DFT results

DFT (PBEsol) run on AuBa (No. 166) finished: volume = 39.1 Å³/atom; vs measured: AuBa (Pnma): volume = 32.83 Å³/atom (diffraction)
r2SCAN meta-GGA run on Sc2TiCo3 (P2/m) (remark: doubtful) finished: volume = 14.7 Å³/atom
r²SCAN+D3(BJ) run on NbS₂ (No. 194) finished: volume = 19.1 Å³/atom
DFT-LDA run on AuGaSe₂ (No. 84), +1% biaxial strain in the (110) plane finished: volume = 27.2 Å³/atom
TM run on CdIn4Sb4S (R3m) finished: volume = 32.7 Å³/atom
r2SCAN meta-GGA run on CHfMoN (No. 174) finished: volume = 11.9 Å³/atom
DFT (PBEsol) run on half-Heusler AsCoZr finished: volume = 16.0 Å³/atom
DFT (PBEsol) run on Pd5In (R32) finished: volume = 15.3 Å³/atom
DFT (PBEsol) run on AgGe₂P₄Si (No. 42) finished: volume = 20.0 Å³/atom
DFT (PBEsol) run on Pb₂S₂SnTe (No. 164) finished: volume = 27.3 Å³/atom
HSE06 hybrid DFT run on Te₃Y₄ (No. 166) finished: volume = 30.4 Å³/atom
r²SCAN+D3(BJ)-ATM run on InS₃Sb (No. 36), -2.4% uniaxial strain along [010] finished: volume = 23.4 Å³/atom